Computed values

CsLaCl4 (R-3m) by GGA-PBE => cell volume per atom 34.6 Å³ per atom
CaCo2O4 (Pmmn) by r²SCAN => formation enthalpy -1.95 eV/atom
In3AsSb2 (Imm2), ε_[100] = -0.75%, uniaxial by MACE-MPA-0 (machine-learned potential) (remark: without LO-TO splitting) => top zone-centre optical mode 198 cm-1
NbWMo2S8 (P3m1), ε_biax = -1% in the (0001) plane by PBE+D3(BJ) => lattice parameter along the a axis 3.154 Å, lattice constant c 24.08 Å, calculated density 5.803 g/cc, mean nearest-neighbour (NN) spacing 2.410 Å, shortest W–neighbor distance in the first coordination shell 2.406 Å, longest W–neighbour distance in the first coordination sphere 2.407 Å
AlOCl, two-dimensional crystal by GGA-PBE => valence band maximum below the vacuum level 7.85 eV
MgZnO2 (P3m1), +1.5% biaxial strain in the (0001) plane by GW (G₀W₀@PBE) => theoretical E_gap 3.38 eV [measured: MgZnO2 (alloy, P63mc): band gap 4.5 eV (film)]
TiRuCN (R3m) by GGA-PBE => cell volume per atom 10.2 Å³ per atom
spinel Hf3N4 by TPSS => theoretical E_gap 0.95 eV [measured: Hf3N4 (I-43d): band gap 2.05 eV (soft X-ray absorption and emission spectroscopy)]
10H-SiC (P3m1), under an applied pressure of 10 GPa by GFN1-xTB (tight binding) => electron effective mass 0.59 m_0 [measured: SiC (phase not stated) at ambient pressure: electron mass 0.6 m_e]
AsNbS4 (P-6m2), on the lattice of SbNbS4 by r²SCAN+rVV10 => near-Fermi-level density of states (DOS, window half-width ≈ 0.2 eV) 0.764 states/eV per atom
KNa2NiO3 (Cmcm) by PBE+U => lattice parameter along the a axis 10.31 Å, b-axis lattice constant 6.506 Å, lattice constant c 6.221 Å
Li2Sb2O3Te3 (R3) by GGA-PBEsol => formation enthalpy -0.96 eV/atom